formula  symmetry  system  method  result  lab value
monoclinic TiICl2  C2/m  -  r2SCAN+U  volume 30 Å³/atom  -
orthorhombic LuAsO4  Cmcm  -  DFT (PBE)  volume 15 Å³/atom  LuAsO4 (I41/amd): volume 12.53 Å³/atom (diffraction)
half-Heusler LiZnAs  F-43m  -  hybrid DFT (HSE06)  calculated band gap 1.6 eV  band gap 1.51 eV (300 K, optical absorption edge)
cubic Rb2KCrF6  -  -  hybrid DFT (HSE06)  narrowing of the HSE06 gap on aligning the spins 0.04 eV; HSE06 gap with parallel spins 6.02 eV  -
orthorhombic RbVO2  P212121  -  r2SCAN+U  volume 17 Å³/atom  -
rhombohedral Cs2NaLuCl6  R-3m  -  hybrid DFT (HSE06)  calculated band gap 6.9 eV  -
tetragonal CrTiTaO6  P42nm  -  DFT (PBE)  volume 11 Å³/atom  -
tetragonal Sc2VIr5B2  P4/mbm  -  DFT (r2SCAN)  formation energy -0.9 eV/atom  -
tetragonal CsSc2F7  P4/mmm  -  DFT (r2SCAN)  calculated gap's slope with the logarithm of the volume -1.40 eV; gap's slope with pressure 24.7 meV per GPa; calculated least direct gap's slope with the logarithm of the volume 0.82 eV  -
monoclinic ThCN  C2/c  -  DFT (r2SCAN)  magnetic moment 0.0 μB/atom  -
FeSi-type RhSi  -  compare: structure  DFT (PBE)  volume in PBE 13.13 Å³ per atom; formation energy in PBE -0.789 eV per atom  formation enthalpy -122.17 kJ/mol; RhSi (P21/c): volume 13.04 Å³/atom (diffraction)
tetragonal TlInGeTe4  I-4  -  r2SCAN+rVV10  calculated least direct gap 1.20 eV  -
beta-PrZnPO  R-3m  -  DFT (PBE)  density 5.71 g/cm³; energy above competing phases -79 meV/atom  -
orthorhombic RbNi(SeH)Se  Fmm2  -  r2SCAN+rVV10  calculated band gap 0.4 eV  -
cubic CrSbSe  P213  -  DFT (PBE)  density 6.43 g/cm³; energy above competing phases 96 meV/atom; cohesive energy 3.34 eV/atom  -
MgMnO2  R-3m  -  r2SCAN+U  formation energy -2.5 eV/atom  -
hexagonal HfZrIr2Sn2  P-6  -  DFT (r2SCAN)  formation energy -0.8 eV/atom  -
CsTl4F5  I4/m  -  DFT (PBE)  density 6.98 g/cm³; energy above competing phases 27 meV/atom; cohesive energy 3.34 eV/atom  -
tetragonal Rb2HgO2  I4/mmm  -  r2SCAN+rVV10  formation energy -1.2 eV/atom  -
tetragonal K2AgF6  I4/mmm  -  PET-OMat, harmonic (on a structure that the potential relaxed and DFT didn't)  lowest optical phonon at Γ (negative if imaginary) by a learned potential -34 cm⁻¹; highest phonon at Γ without the LO shift by a learned potential 563 cm⁻¹; lowest phonon among the waves that double the cell (negative if imaginary) by a learned potential -33 cm⁻¹; most imaginary phonon (negative, or 0 if there is none) by a learned potential -34 cm⁻¹; top of the phonon spectrum by a learned potential 576 cm⁻¹  -
Ga(OH)F2  C2/c  -  r2SCAN+rVV10  bulk modulus 84 GPa  -
trigonal VWC  P3m1  -  DFT (r2SCAN)  bulk modulus 286 GPa  -
tetragonal Hg  I4/mcm  -  DFT (PBE)  formation energy 0.0 eV/atom  -
orthorhombic Ca4LaSbTe4  Immm  -  DFT (PBEsol)  volume 32 Å³/atom  -
cubic K2PbCl6  Fm-3m  -  HSEsol  formation energy -1.4 eV/atom  -
triclinic Hg7Ga11Ge7P25  P1  -  hybrid DFT (HSE06)  calculated band gap 1.4 eV  -
triclinic Pd2I2BrCl  P1  -  r2SCAN+rVV10  volume 28 Å³/atom  -
LiB  Fd-3m  -  DFT (r2SCAN)  volume 7 Å³/atom  -
triclinic CH3SCl3  P-1  -  r2SCAN+D4  magnetic moment 0.0 μB/atom  -
Cs2CoCrS4  C2  -  r2SCAN+rVV10  volume 28 Å³/atom  -
orthorhombic RbCuO2  Cmcm  -  DFT (PBE)  magnetic moment 0.0 μB/atom  -
Rb3SiS3  C2/m  -  hybrid DFT (HSE06)  calculated least direct gap 3.95 eV  -